First-principles data

ordered Ga₀.₅Al₀.₅P (Pm, no. 6) by DFT (PBEsol) → mean atomic volume 20.3 Å³ per atom
rock-salt ScP (Fm-3m), (001) surface, 10.5 Å film by DFT (PBEsol) → vacuum work function 4.45 eV
RbSn2AsBr2 (P-6m2), neutral Sn interstitial, 24-atom cell by DFT (PBEsol) → maximum host-atom displacement 1.942 Å
Ga5AlN6 (R3) by WC (remark: doubtful: it includes the strain energy of another functional's geometry) → formation energy per atom -0.67 eV/atom
rock-salt stannous selenide, (001) surface plane, 9.0 Å film by DFT (PBE) → VBM depth below vacuum 3.97 eV [experimental value: SnSe (orthorhombic (GeS-type, Pnma)): ionisation energy 4.92 eV ((100) face, XPS secondary cut-off)]
epsilon-Cu₃Sn (Pmmn, no. 59) by WC → formation energy per atom 0.01 eV/atom [experimental value: formation enthalpy -0.085 eV/atom (orthorhombic Cu3Ti type)]
HfTiO4 (P-421m), (100) surface, 4.7 Å film by DFT (PBEsol) → electron affinity χ 4.11 eV
Cr1 Hf1 N3 Ti1 (Imm2, no. 44) by MACE-MPA-0 (machine-learned potential) → Hill shear modulus 96.70 GPa, polycrystalline Young's modulus (Hill) 252.7 GPa, VRH Poisson's ratio 0.307, longitudinal wave speed c_L in a polycrystal 6.258 km s⁻¹, aggregate shear-wave velocity V_S 3.305 km s⁻¹, Debye temperature from elastic wave velocities 510.3 K
Br1 Cl5 Na6 (C2/m, no. 12), neutral Cl vacancy (VCl) (site 1 of 3), 36-atom cell by r2SCAN+D4 → net magnetic moment of the simulation cell (spin only) 1 μ_B, largest on-site spin moment 0.018 μ_B
Ga2 N12 Sc9 Y1 (C2/m, no. 12) by DFT (PBEsol) (remark: doubtful: it includes the strain energy of another functional's geometry) → formation energy per atom -1.70 eV/atom
clinoenstatite-type magnesium metagermanate by r2SCAN meta-GGA → calculated minimum direct band gap 3.488 eV [experimental value: MgGeO3 (Pbca): optical gap 5.68 eV (polycrystal, 295 K, diffuse reflectance)]
ordered Zr₀.₅Ti₀.₅O₂ (Pc, no. 7), (010) surface plane, 14.9 Å film by DFT (PBEsol) → calculated minimum direct band gap 3.023 eV [experimental value: bulk Zr0.5Ti0.5O2 (alloy, Pbcn): band gap 3.65 eV (diffuse reflectance at room temperature)]